## PbZnSnSe₄ in I-4, tetragonal, +2% uniaxial deformation along [001], cell otherwise fixed
DFT-r2SCAN results
mean distance to the nearest neighbour: 2.571 Å
shortest distance from Zn to its first shell of neighbours: 2.493 Å
longest distance from Zn to its first shell of neighbours: 2.493 Å

## GeSi₅ in P3m1, trigonal, under biaxial strain of +1.5% in the (0001) plane
HSE06@PBE results
computed smallest direct gap: 1.744 eV

## MgAu₂Al in P6₃/mmc, hexagonal, ε_[0001] = -1%, uniaxial
DFT-PBE results
lattice constant a: 4.421 Å
lattice constant c: 8.628 Å
density: 10.12 g/cm³
mean distance to the nearest neighbour: 2.721 Å
shortest distance from Au to its first shell of neighbours: 2.660 Å
longest distance from Au to its first shell of neighbours: 2.958 Å

## La₂LuScO₆ in P-6m2, hexagonal
DFT-HSE06 results
computed band gap: 4.88 eV

## GeSi3 in R3m
DFT-PBEsol results
computed smallest direct gap: 1.105 eV

## Na₄CoO₃ in Cc, monoclinic
PBE+U results
volume: 15.1 Å³/atom
experimental value: volume 14.67 Å³/atom (diffraction)

## Sc₁₂MnCoTe₄ in P-62m, hexagonal
LAK results
density of states within about 0.4 eV of the Fermi level: 0.888 states/eV per atom

## SnGeSSe in Pmc2₁, orthorhombic, +2% biaxial strain in (001), no Poisson relaxation
optB88-vdW results
hole mass (harmonic mean over directions): 0.508 m_e
energy relative to the unstrained cell: 4.912 meV/atom
mean in-plane stress, positive in tension: 1.419 GPa

## HfWTi₂Si₄ in Pm, monoclinic, under biaxial strain of +3% in the (010) plane
DFT-r2SCAN results
remark: doubtful
energy relative to the unstrained cell: 21.09 meV/atom

## SnSi₅Ge₆ in C2, monoclinic, under biaxial strain of +1% in the (010) plane
GFN1-xTB (tight binding) results
computed band gap: 0.30 eV

## GeBi₂Se₂Te₂ in I-4m2, tetragonal
DFT-PBE results
volume: 31.8 Å³/atom

## BaTiTe₂H₂ in Pmm2, orthorhombic
SevenNet-0 (machine-learned potential) results
remark: without LO-TO splitting
highest zone-center phonon: 1822 cm-1